DFT results

InAl2N3 (No. 9) / GGA-PBE / conduction-band effective mass 0.24 m_0
lithium niobate-type ferrous titanate / vdW-DF-C09 / density of states N(E) averaged over approximately EF ± 0.2 eV 0.741 states/eV per atom / largest single-site spin moment (m_max) 3.248 Bohr magnetons [measured: FeTiO3 (R-3): ordered moment 4 μB (for Fe, approximate, neutron diffraction)]
Ga2Al4As3Sb3 (No. 8), (100) biaxial strain, ε = +0.75% / PET-OMAD-S (machine-learned potential) / cell volume per atom 25.9 Å^3/atom
Cd2ZnS3 (No. 44) / GGA-PBE / cell volume per atom 24.0 Å^3/atom
Nb2Ti6Si7Ge (Pmmm), at 6 GPa / r²SCAN / density of states N(E) averaged over approximately EF ± 0.4 eV 0.531 states/eV per atom
LuYAl2O6 (P4/mmm), at 16 GPa / WC / calculated electronic band gap 2.99 eV
CrFe2 (Fmmm), +0.5% biaxial strain in the (001) plane / GGA-PBEsol / distance from Cr to its farthest first-shell neighbor 2.423 angstrom / lattice strain Δd/d0 of the (001) planes -0.392 %
MgTaO3 (Pm-3m) / MACE-MPA-0 (machine-learned potential) / bulk modulus B 206 GPa
LiNiP2 (No. 14) / GGA-PBE / magnetic moment per atom 0.00 μ_B/atom
GaBO2S (No. 46) / GGA-PBEsol / length of lattice vector a 4.783 angstrom / b-axis length 9.012 angstrom / c lattice constant 6.191 angstrom / crystal density 3.599 g cm⁻³ / mean NN distance 1.668 angstrom / minimum first-shell distance around B 1.367 angstrom
In3Pb (No. 65), at the lattice parameters of In3Ga / WC / density of states N(E) averaged over approximately EF ± 0.2 eV 0.418 states/eV per atom / average Fermi velocity 11.48 10⁵ m/s
Ta6PtPd (No. 123) / GGA-PBEsol / cell volume per atom 16.8 Å^3/atom
ordered Sc0.6In0.2Ga0.2N (No. 107), ε_[001] = +0.5%, uniaxial / SevenNet-0 (machine-learned potential) / cell volume per atom 11.5 Å^3/atom
L10 FeNi (P4/mmm) / AM05 / density of states N(E) averaged over approximately EF ± 0.2 eV 0.639 states/eV per atom / average Fermi velocity 4.497 10⁵ m/s / spin polarisation near the Fermi level -33.26 % / largest single-site spin moment (m_max) 2.515 Bohr magnetons / energy per atom referenced to the CsCl-type structure -159.1 meV atom⁻¹ [measured: Fe0.5Ni0.5 (alloy, Fm-3m): ordered moment 2.6 μB (for Fe, neutron diffraction and magnetometry)]
hexagonal-diamond germanium, ε_[11-20] = +2%, uniaxial / RPBE / strain energy per atom 3.043 meV atom⁻¹ / axial stress under uniaxial loading (tensile positive) 2.011 GPa
ZrMo3Fe3Ge6 (No. 35), under +1.2% shear between [010] and [100] / GGA-PBE (remark: not the ground state) / magnetic moment per atom 0.54 μ_B/atom
sodium ferrite (No. 166), ferromagnetic (10-11) planes stacked antiferromagnetically / WC (remark: doubtful: it includes the strain energy of another functional's geometry) / energy relative to the ferromagnetically initialized state 32.15 meV per Fe atom
Al2SeS (P-6m2), on the lattice of Ga2SeS / GW (G0W0@PBEsol) / calculated direct band gap 3.081 eV
NaGaSeTe (No. 160) / PBE+D3(BJ) (remark: without LO-TO splitting) / highest-frequency Γ mode without LO–TO splitting 179 cm^-1
CuZr (No. 8) / r²SCAN / E_f -0.15 eV atom⁻¹
ordered Ge0.5Sn0.5PbC (No. 156) / rSCAN (remark: doubtful: it includes the strain energy of another functional's geometry) / E_f 1.00 eV atom⁻¹
MoSSe (No. 186), +1.6% strain along [1-100], no Poisson relaxation / LDA / calculated electronic band gap 0.61 eV [measured: MoSSe (P3m1): optical gap 1.68 eV (film, 1 layer, photoluminescence)]
CoAu2AgSn4 (No. 10), ε_[010] = -0.5%, uniaxial / GGA-PBEsol / cell volume per atom 20.6 Å^3/atom
half-Heusler HfPtGe / r²SCAN / cell volume per atom 19.2 Å^3/atom